{"formula": "NiSn", "sg": "Pmmn", "xc": "PET-MAD-S 1.6 (machine-learned potential)", "mean atomic volume [Å³/atom]": 17, "observed": "NiSn (P63/mmc): volume = 18.18 Å³/atom (diffraction)"}
{"formula": "HfZr2Al", "sg": "P4/mmm", "xc": "rVV10", "remark": "doubtful", "mean Fermi velocity ⟨v_F⟩ [10⁵ m/s]": 2.744}
{"formula": "Rb2HfCl2I4", "sg": "C2/m", "xc": "r2SCAN meta-GGA", "calculated density [g/cm^3]": 4.434, "average nearest-neighbor distance ⟨d_NN⟩ [angstrom]": 2.858, "a-axis length [angstrom]": 13.04, "b-axis lattice constant [angstrom]": 8.188, "cell length c [angstrom]": 6.591, "lattice parameter β (conventional cell) [degrees]": 98.98}
{"formula": "La3InCu4O8", "sg": "R-3m", "xc": "PET-OMAD-S (machine-learned potential)", "elastic modulus C44 [GPa]": 28.38, "Γ-point frequency of the computational cell's topmost phonon branch [cm⁻¹]": 663.1, "mixing energy relative to LaCuO2 and InCuO2 in the R-3m structure [meV atom⁻¹]": 30.05, "Poisson's ratio from the Hill-averaged bulk and shear moduli": 0.411, "isotropic aggregate V_P [km/s]": 5.614, "S-wave velocity of the polycrystalline material [km/s]": 2.186}